{"compound": "yttrium-doped wurtzite GaN (8.33% of cation sites)", "system": "(0001) film, in-plane biaxial strain -2%, a single quasi-random Ga44Y4N48 configuration", "method": "LDA", "remark": "not checked against measurements", "a-axis lattice parameter [Å]": 3.142, "c-axis lattice parameter [Å]": 5.243}
{"compound": "anatase TiO2 with 1 Mg for Ti and 2 interstitial H in 8 formula units", "system": "lowest arrangement found, stress-free, space group P1, the ideal anatase cell's axes a ≤ b", "method": "LDA", "remark": "not checked against measurements", "cell length a [Å]": 3.724, "b [Å]": 3.724, "c-axis lattice constant [Å]": 9.591, "volume per f.u. [Å3]": 33.25, "max. cell-angle deviation from 90° [deg]": 0.3}
{"compound": "face-centered cubic Pb", "method": "r2SCAN", "remark": "the lattice has imaginary phonons at 295 K in one or more functionals", "a-axis length [Å]": 4.9944, "experiment": "a = 4.95 Å (cF4, 298 K)"}
{"compound": "LiMgPdSn", "space_group": "F-43m", "method": "PBEsol", "a-axis length [Å]": 6.428, "experiment": "a = 6.42 Å (diffraction)"}
{"compound": "layered hexagonal (held flat) AlN with Ga on 66.7% of the cation sites", "system": "stress-free, one quasi-random Ga32Al16N48 cell", "method": "LDA", "a-axis lattice parameter [Å]": 3.277, "c-axis lattice parameter [Å]": 4.486}
{"compound": "perovskite phase of LaAlO3", "system": "R-3c phase, (111) film, biaxial strain of +2%, a ≤ b ≤ c in pseudocubic notation", "method": "LDA", "remark": "not checked against measurements", "cell length a [Å]": 3.784, "b [Å]": 3.784, "c-axis lattice constant [Å]": 3.784, "volume per f.u. [Å3]": 54.16, "avg. ∠M–X–M (X = anion linking MX₆ octahedra) [deg]": 166.9, "max. cell-angle deviation from 90° [deg]": 1.2}
{"compound": "ZrO2 in the polar orthorhombic Pca2_1 structure with Gd replacing 12.5% and Ge replacing 6.25% of the cations, charge-balanced by vacancies on 3.12% of the O sites", "system": "fully relaxed, single Zr26Gd4Ge2O62 SQS", "method": "LDA", "remark": "not checked against measurements; the polar phase is strongly distorted", "a-axis lattice parameter [Å]": 5.198, "lattice parameter b [Å]": 5.067, "c-axis lattice parameter [Å]": 5.086}
{"compound": "AlN:Zn,Si (8.33 and 8.33 cat%, respectively), layered hexagonal structure with the layers fixed flat", "system": "pinned to the wurtzite polymorph's (0001) surface mesh, biaxial in-plane strain of 0%, cation disorder from a single Al40Zn4Si4N48 SQS", "method": "r²SCAN+rVV10", "remark": "not checked against measurements", "a-axis lattice parameter [Å]": 3.101, "c-axis lattice parameter [Å]": 4.468}
{"compound": "planar-constrained hexagonal h-GaN with 41.7% of the cations replaced by Sc", "system": "pinned to the wurtzite polymorph's (0001) surface mesh, biaxial in-plane strain of -1%, cation disorder from a single Ga28Sc20N48 SQS", "method": "r2SCAN", "remark": "not checked against measurements", "a-axis lattice parameter [Å]": 3.304, "c-axis lattice parameter [Å]": 4.900}
{"compound": "wurtzite AlN with Lu on 33.3% of the cation sites", "system": "(0001) film at +2% biaxial strain, one quasi-random Al32Lu16N48 cell", "method": "LDA", "remark": "not checked against measurements", "a-axis lattice parameter [Å]": 3.356, "c-axis lattice parameter [Å]": 4.922}
{"compound": "Mg and Zr co-doped wurtzite GaN (8.33% and 8.33% of cation sites, respectively)", "system": "fully relaxed, single Ga40Mg4Zr4N48 SQS", "method": "PBEsol", "remark": "not checked against measurements", "a-axis lattice parameter [Å]": 3.237, "c-axis lattice parameter [Å]": 5.201}
{"compound": "lanthanum-doped wurtzite Al0.75Sc0.25N (16.7% of cation sites)", "system": "fully relaxed, single Al28Sc12La8N48 SQS", "method": "LDA", "remark": "not checked against measurements", "a-axis lattice parameter [Å]": 3.340, "c-axis lattice parameter [Å]": 5.136}
{"compound": "wurtzite AlN with Ga on 16.7% of the cation sites and La on 16.7% of the cation sites", "system": "stress-free, one quasi-random Al32Ga8La8N48 cell", "method": "r²SCAN+rVV10", "remark": "not checked against measurements", "a-axis lattice parameter [Å]": 3.256, "c-axis lattice parameter [Å]": 5.215}
{"compound": "lanthanum-doped wurtzite GaN (33.3% of cation sites)", "system": "(0001) film, in-plane biaxial strain +1%, a single quasi-random Ga32La16N48 configuration", "method": "PBEsol", "remark": "not checked against measurements", "a-axis lattice parameter [Å]": 3.465, "c-axis lattice parameter [Å]": 5.452}
{"compound": "polar orthorhombic (Pca21) ZrO2 with Sc on 6.25% of the cation sites and compensating vacancies on 1.56% of the O sites", "system": "(111) film, in-plane biaxial strain +1%, a single quasi-random Zr30Sc2O63 configuration", "method": "LDA", "remark": "not checked against measurements", "a-axis lattice parameter [Å]": 5.220, "lattice parameter b [Å]": 5.029, "c-axis lattice parameter [Å]": 5.064}
{"compound": "Hf0.5Zr0.5O2 (Pca2₁) doped with Ti at 6.25% of the cation sublattice", "system": "(001) film, in-plane biaxial strain -1%, a single quasi-random Hf15Zr15Ti2O64 configuration", "method": "r2SCAN", "remark": "not checked against measurements", "a-axis lattice parameter [Å]": 5.212, "lattice parameter b [Å]": 4.980, "c-axis lattice parameter [Å]": 5.093}
{"compound": "perovskite SrHfO3 with 1 Mg for Hf and 2 Ta for Hf in 8 formula units", "system": "lowest arrangement found, stress-free, space group P-1, pseudocubic axes a ≤ b ≤ c", "method": "r²SCAN+rVV10", "remark": "not checked against measurements", "cell length a [Å]": 4.039, "b [Å]": 4.042, "c-axis lattice constant [Å]": 4.048, "volume per f.u. [Å3]": 66.08, "avg. ∠M–X–M (X = anion linking MX₆ octahedra) [deg]": 160.1, "max. cell-angle deviation from 90° [deg]": 0.1}
{"compound": "wurtzite GaN with Sc on 50% of the cation sites", "system": "(0001) film at -2% biaxial strain, one quasi-random Ga24Sc24N48 cell", "method": "PBEsol", "remark": "not checked against measurements", "a-axis lattice parameter [Å]": 3.313, "c-axis lattice parameter [Å]": 5.253}
{"compound": "NiAs-type ScTe", "method": "RPBE", "remark": "without dispersion, so weakly bound layers or chains may lie too far apart", "a-axis length [Å]": 4.192, "c-axis lattice parameter [Å]": 6.994, "experiment": "a = 4.12, c = 6.748 Å (NiAs type, 298 K)"}
{"compound": "wurtzite AlN with Be on 12.5% of the cation sites and Hf on 12.5% of the cation sites", "system": "stress-free, one quasi-random Al36Be6Hf6N48 cell", "method": "LDA", "remark": "not checked against measurements", "a-axis lattice parameter [Å]": 3.136, "c-axis lattice parameter [Å]": 4.864}
{"compound": "polar orthorhombic (Pca21) Hf0.5Zr0.5O2 with Ca on 3.12% of the cation sites and compensating vacancies on 1.56% of the O sites", "system": "(001) film at +1% biaxial strain, one quasi-random Zr16Hf15CaO63 cell", "method": "r²SCAN+rVV10", "remark": "not checked against measurements", "a-axis lattice parameter [Å]": 5.306, "lattice parameter b [Å]": 5.095, "c-axis lattice parameter [Å]": 5.053}
{"compound": "(100)-oriented TiO2/GeO2 superlattice in the rutile structure", "system": "1 + 3 cation layers per period, relaxed at zero stress, P2/m, referred to the ideal rutile unit cell axes", "method": "r²SCAN+rVV10", "remark": "not checked against measurements", "cell length a [Å]": 4.461, "b [Å]": 4.457, "c-axis lattice constant [Å]": 2.885, "volume per f.u. [Å3]": 28.69, "max. cell-angle deviation from 90° [deg]": 0.1}
{"compound": "polar orthorhombic (Pca21) Hf0.5Zr0.5O2", "system": "(001) film at -2% biaxial strain, one quasi-random Hf16Zr16O64 cell", "method": "PBEsol", "remark": "not checked against measurements", "a-axis lattice parameter [Å]": 5.137, "lattice parameter b [Å]": 4.934, "c-axis lattice parameter [Å]": 5.126}
{"compound": "Zn and Hf co-doped wurtzite AlN (8.33% and 8.33% of cation sites, respectively)", "system": "(0001) film, in-plane biaxial strain +2%, a single quasi-random Al40Zn4Hf4N48 configuration", "method": "r2SCAN", "remark": "not checked against measurements", "a-axis lattice parameter [Å]": 3.229, "c-axis lattice parameter [Å]": 4.941}
{"compound": "polar orthorhombic (Pca21) ZrO2 with Co on 6.25% of the cation sites and compensating vacancies on 3.12% of the O sites", "system": "fully relaxed, single Zr30Co2O62 SQS", "method": "r2SCAN", "remark": "not checked against measurements", "a-axis lattice parameter [Å]": 5.269, "lattice parameter b [Å]": 5.067, "c-axis lattice parameter [Å]": 5.117}
{"compound": "cubic zinc-blende Al0.67Sc0.33N with 16.7% of the cations substituted by Y", "system": "fully relaxed, single Al24Sc16Y8N48 SQS", "method": "r²SCAN+rVV10", "remark": "not checked against measurements", "a-axis lattice parameter [Å]": 4.674}
{"compound": "AlN:B,Lu (8.33 and 8.33 cat%, respectively), layered hexagonal structure with the layers fixed flat", "system": "fully relaxed, single Al40B4Lu4N48 SQS", "method": "PBEsol", "remark": "not checked against measurements", "a-axis lattice parameter [Å]": 3.302, "c-axis lattice parameter [Å]": 4.262}
{"compound": "layered hexagonal (held flat) Al0.75Sc0.25N with Ca on 6.25% of the cation sites and compensating vacancies on 2.08% of the N sites", "system": "stress-free, one quasi-random Al33Sc12Ca3N47 cell", "method": "PBEsol", "remark": "not checked against measurements", "a-axis lattice parameter [Å]": 3.447, "c-axis lattice parameter [Å]": 4.289}
{"compound": "zincblende AlSb", "method": "PBEsol", "a-axis length [Å]": 6.169, "experiment": "a = 6.136 Å (sphalerite, 298 K)"}
{"compound": "RuSb", "space_group": "Pnma", "method": "r2SCAN", "a-axis length [Å]": 5.8756, "b [Å]": 3.821, "c-axis lattice parameter [Å]": 6.5948, "experiment": "a = 5.961, b = 3.702, c = 6.58 Å (diffraction, on the paper's own axes)"}
{"compound": "anatase-type TiO2–GeO2 superlattice with (001) stacking", "system": "1/1 periodicity in cation planes, stress-free I-4m2 structure, ideal anatase frame with a ≤ b", "method": "PBEsol", "remark": "not checked against measurements", "cell length a [Å]": 3.700, "b [Å]": 3.700, "c-axis lattice constant [Å]": 9.674, "volume per f.u. [Å3]": 33.10}
{"compound": "planar-constrained hexagonal h-Ga0.75Sc0.25N with 33.3% of the cations replaced by Al", "system": "fully relaxed, single Ga20Al16Sc12N48 SQS", "method": "PBEsol", "a-axis lattice parameter [Å]": 3.412, "c-axis lattice parameter [Å]": 4.414}